When body-centered cubic Ru is calculated with SevenNet-l3i5 (machine-learned potential), the energy relative to the fcc structure is 68.43 meV/atom. We ran SevenNet-l3i5 (machine-learned potential) on As2BaO8Pb2 (space group #1) (-2% biaxial strain in the (010) plane) and found that its energy relative to the unstrained cell is 3.693 meV/atom and its mean in-plane stress, positive in tension is -1.861 GPa. When intermetallic ScYOsMg (space group #216) is calculated with PBEsol, the density of states within about 0.2 eV of the Fermi level is 0.678 states/eV per atom and the mean Fermi velocity is 3.996 10⁵ m/s. We ran r2SCAN+D3(BJ) on the molybdenum tin silicide MoSnSi (space group #153) (-3% biaxial strain in the (0001) plane, other dimensions held) and found that its lowest optical phonon at the zone centre (negative if imaginary) is 121.2 cm⁻¹. When the potassium molybdenum bromide K3MoBr6 (space group #225) is calculated with HSE06@PBE, the calculated band gap is 3.2 eV. When ordered Ga0.5Al0.5As (space group #8) (R3m order) is calculated with GFN1-xTB (tight binding), the energy relative to the P1 order is 3.816 meV/atom. We ran PET-MAD-S 1.6 (machine-learned potential) on intermetallic TiNbCuAl5 (space group #123) and found that its bulk modulus is 115 GPa. When Cd2PbSeTe2 (space group #44) is calculated with HSE06@PBE, the calculated band gap is 1.5 eV. We ran PBEsol on intermetallic Ni6CuAl (space group #123) (+3.6% shear strain between [001] and [110]) and found that its mean distance to the nearest neighbour is 2.441 Å, its shortest distance from Cu to its first shell of neighbours is 2.437 Å and its longest distance from Cu to its first shell of neighbours is 2.500 Å. When ordered Ga0.75Al0.25As0.25P0.5Sb0.25 (space group #39) is calculated with LDA, the mean electron effective mass is 0.15 electron masses. We ran PBE on Si3N4 (space group Fd-3m) (on the lattice of Ge3N4) and found that its Poisson's ratio (Hill average) is 0.039, its longitudinal speed of sound in a polycrystal is 9.558 km/s, its transverse speed of sound in a polycrystal is 6.619 km/s and its elastic Debye temperature is 986.3 K. Experiment gives unstrained Si3N4 (P63/m) a Poisson's ratio of 0.27 (ceramic, hot-pressed, density 3.31 g/cm3). Experiment gives unstrained Si3N4 (cubic spinel (gamma), Fd-3m) a transverse speed of sound of 7.84 km/s (ceramic, Brillouin scattering). Experiment gives unstrained Si3N4 (phase not stated) a longitudinal speed of sound of 11 km/s (approximate) and a Debye temperature of 1150 K. When 6H-SZn (started as P63mc (form 2)) is calculated with PBE, the calculated band gap is 2.0 eV. In experiments on SZn (P63mc), the band gap is 3.84 eV (6H). When SnSi3C4 (space group P-43m) (-1.6% uniaxial strain along [111]) is calculated with r2SCAN, the static dielectric constant is 11. We ran PBEsol on HgPbSSe (space group #156) and found that its density is 6.787 g/cm³, its mean distance to the nearest neighbour is 2.654 Å, its lattice constant a is 4.346 Å, its lattice constant c is 7.759 Å and its mean distance from the Hg site to its 4 nearest neighbours is 2.638 Å. We ran r2SCAN on ordered W0.375Mo0.625 (space group #35) (+3.6% uniaxial strain along [100]) and found that its lattice constant a is 3.274 Å, its lattice constant b is 4.435 Å, its lattice constant c is 17.71 Å, its density is 13.32 g/cm³, its mean distance to the nearest neighbour is 2.752 Å and its shortest distance from W to its first shell of neighbours is 2.752 Å. When NaCl-type CHf is calculated with PBEsol (remark: without LO-TO splitting), the highest zone-center phonon frequency is 452 cm⁻¹. When wurtzite MgS (space group #186) is calculated with PBE, the density is 2.029 g/cm³, the mean distance to the nearest neighbour is 2.464 Å, the lattice constant a is 4.053 Å, the lattice constant c is 6.488 Å and the mean distance from the Mg site to its 4 nearest neighbours is 2.466 Å. In the lab, MgS (Fm-3m) shows a density of 2.68 g/cm³ (pycnometry). When the silver palladium gold germanide AgPd2AuGe2 (space group #156) is calculated with MACE-MPA-0 (machine-learned potential), the formation energy is -0.2 eV per atom. We ran MACE-MPA-0 (machine-learned potential) on layered LiNbO2 (-0.5% biaxial strain in the (0001) plane) and found that its volume is 10 Å³ per atom. As measured, unstrained LiNbO2 (P63/mmc) has a volume of 9.66 Å³/atom (diffraction). We ran PET-OMat-S (machine-learned potential) on C2Hf4N3Zr (space group #44) (+1.5% biaxial strain in the (001) plane) and found that its volume is 12 Å³ per atom. When BrCu2Sb (space group #156) is calculated with PBEsol+D3, the calculated band gap is 0.0 eV. We ran PBEsol on a 2D form of BiSbTe3 (+3% biaxial strain in its plane) and found that its electron affinity is 4.8 eV. When SrNi2Ge2O7 (space group Cmcm) is calculated with r2SCAN, the largest spin moment on one atom is 1.690 μB. When Al2SeS (space group P-6m2) is calculated with LDA, the mean electron effective mass is 0.48 electron masses. When Na2PbO2 (space group C2/c) is calculated with MACE-MPA-0 (machine-learned potential), the lowest optical phonon at the zone centre (negative if imaginary) is -90.55 cm⁻¹. We ran HSE06@PBE on ordered In0.5AlGa0.5O3 (space group #146) and found that its calculated band gap is 5.0 eV. We ran PBEsol on the lithium magnesium bismuth oxide LiMg14BiO16 (space group #123) (+1% biaxial strain in the (001) plane) and found that its energy relative to the unstrained cell is 1.620 meV/atom and its mean in-plane stress, positive in tension is 2.829 GPa. We ran HSE06 on the vanadium hafnium molybdenum oxide V2HfMoO8 (space group #65) and found that its net magnetic moment is 0.3 μB per atom. When Ba2ZrTiO6 (space group Fm-3m) is calculated with SevenNet-l3i5 (machine-learned potential), the volume is 14 Å³ per atom. When MgAl2SnO6 (space group P-3m1) (-2% biaxial strain in the (0001) plane) is calculated with PBE+D3(BJ) (remark: doubtful), the calculated band gap is 0.2 eV. We ran r2SCAN+rVV10 on the platinum silicide Pt2Si (space group #194) (at 16 GPa) and found that its density of states within about 0.2 eV of the Fermi level is 0.407 states/eV per atom. We ran PBEsol+D3(BJ) on cubic antiperovskite ClNa3O (+2% biaxial strain in the (111) plane, other dimensions held) and found that its mean electron effective mass is 0.35 electron masses.